Q: What does optB88-vdW give for tetragonal Sn3NaK3Se8 (#125)?
A: The length of lattice vector a is 8.147 Å and the unit-cell edge length c is 13.822 Å.

Task: estimate the B3LYP result for tetragonal HgPt (#123).
Answer: volume 19 Å^3/atom
Experimentally, it has a volume of 16.88 Å³/atom (diffraction).

Task: estimate the r2SCANh result for K3Nb2AsSe11 (Cc) (on the r2SCAN+rVV10 structure).
Answer: computed E_g (direct) 2.02 eV

Q: What does RPBE give for monoclinic TiCl4 (#14) (remark: it relaxed far from the starting structure)?
A: The formation enthalpy is -1.7 eV per atom.

Task: estimate the HSE result for Al2W3O12 (Pbcn) (remark: the highest of several in any direction).
Answer: LO(Γ) frequency 1075 cm^-1

Q: What does r²SCAN give for GdAlO3 perovskite (Pnma)?
A: The volume is 10 Å^3/atom.
Experiment gives it a volume of 10.38 Å³/atom (295 K, diffraction).

Q: What does revPBE give for bcc Rb?
A: The volume is 99 Å^3/atom.
Experiment gives Rb (Im-3m) a volume of 88.56 Å³/atom (90 K, diffraction).

Task: estimate the rev-vdW-DF2 result for BaMn2P2 (I4/mmm).
Answer: length of lattice vector a 3.776 Å and unit-cell edge length c 12.746 Å
Experiment gives BaMn2P2 (I4/mmm) a = 4.038, c = 13.065 Å (ThCr2Si2-type tetragonal, 300 K, powder XRD).

Task: estimate the PBE0 result for rhombohedral Sn2Na3ClF6 (#167).
Answer: volume 18 Å^3/atom

Q: What does OFR2 give for MoSi2-type Al2Os?
A: The formation enthalpy is -0.6 eV per atom.

Q: What does r²SCAN give for cubic Laves phase Co2Hf?
A: The length of lattice vector a is 6.881 Å.
As measured, Co2Hf (Fd-3m) has a = 6.896 Å (C15, 298 K).

Task: estimate the vdW-DF3-opt2 result for tetragonal MnNa2Ge2Se6 (#140).
Answer: volume 26 Å^3/atom
When MnNa2Ge2Se6 (I4/mcm) is measured, the volume is 26.19 Å³/atom (153 K, diffraction).